CdSiSe2 in P-6m2 (-1% uniaxial strain along [0001]) was studied in DFT (LDA), where its volume equals 25 Å³/atom.
Within PET-OMat-S (machine-learned potential), Bi2O2Se in I4/mmm is found to have a volume of 19 Å³/atom. In experiments on Bi2O2Se (I4/mmm), the volume is 18.49 Å³/atom (diffraction).
gamma-Ge3N4 in Fd-3m (-1.5% biaxial strain in the (001) plane) was studied in PET-MAD-S 1.6 (machine-learned potential), where its volume equals 10 Å³/atom.
monoclinic InAl5PAs5 in #8 was studied in GFN1-xTB (tight binding), where its volume equals 22 Å³/atom.
tetragonal K2PbSnH6 in #123 was studied in PET-MAD-S 1.6 (machine-learned potential), where its volume equals 17 Å³/atom.
Within DFT (LDA), trigonal PbMgSSe in #156 is found to have a volume of 30 Å³/atom.
rhombohedral FePd in #166 was studied in PET-OMat-S (machine-learned potential), where its volume equals 14 Å³/atom.
Within DFT-PBEsol, monoclinic ordered Ba0.5Sr0.5TiO3 in #6 (-0.8% (100) biaxial strain) is found to have a volume of 12 Å³/atom.
Within DFT-PBEsol, hexagonal WN in #186 (+2% axial strain in the [0001] direction) is found to have a volume of 10 Å³/atom. Experiment gives unstrained WN (P-6m2) a volume of 10.23 Å³/atom (diffraction).
α-Sn in #227 (+1.5% (001) biaxial strain) was studied in DFT-PBEsol, where its volume equals 35 Å³/atom. Measurements on unstrained Sn (Fd-3m) find a volume of 34.19 Å³/atom (diffraction).
hexagonal Mg2Ge3O8 in #186 was studied in rigid-ion Morse (force field), where its volume equals 10 Å³/atom.
B2 PtAl in Pm-3m was studied in DFT-PBEsol, where its volume equals 14 Å³/atom.
Within SevenNet-l3i5 (machine-learned potential), trigonal Al2NP in #156 (-0.5% (0001) biaxial strain) is found to have a volume of 15 Å³/atom.
Within PET-MAD-S 1.6 (machine-learned potential), tetragonal W2TiGeSi5 in #107 (+2% (001) biaxial strain) is found to have a volume of 14 Å³/atom.
wurtzite InN in P63mc (at 3 GPa) was studied in PBE+D3(BJ), where its volume equals 15 Å³/atom. As measured, InN (P63mc) at ambient pressure has a volume of 15.39 Å³/atom (diffraction).
Within r2SCAN+rVV10, trigonal ordered Cd0.5Zn0.5S in #156 is found to have a volume of 22 Å³/atom.
Within CHGNet 0.3.0 (machine-learned potential), Ca2NBr in R-3m is found to have a volume of 21 Å³/atom.
Within DFT (r2SCAN), trigonal Ni2CuSn in #156 (-1.5% (0001) biaxial strain) is found to have a volume of 13 Å³/atom. Experiment gives unstrained Ni2CuSn (Fm-3m) a volume of 13.05 Å³/atom (diffraction).
Within DFT (LDA), SiSn in P63mc is found to have a volume of 26 Å³/atom.
MnSe in Fm-3m was studied in DFT (r2SCAN) (remark: not the ground state), where its volume equals 20 Å³/atom. Experiment gives it a volume of 20.66 Å³/atom (diffraction).
Within PET-OMat-S (machine-learned potential), monoclinic HfNb2N3 in #10 (P = 10 GPa) is found to have a volume of 11 Å³/atom.
Within PET-OMat-S (machine-learned potential), trigonal GaVCSn in #156 is found to have a volume of 17 Å³/atom.
Within DFT (LDA), trigonal ordered MoSe1.5Te0.5 in #156 (-1% axial strain in the [11-20] direction) is found to have a volume of 20 Å³/atom.
AlSb in Pmmn was studied in SevenNet-0 (machine-learned potential), where its volume equals 24 Å³/atom. In the lab, AlSb (F-43m) shows a volume of 28.86 Å³/atom (diffraction).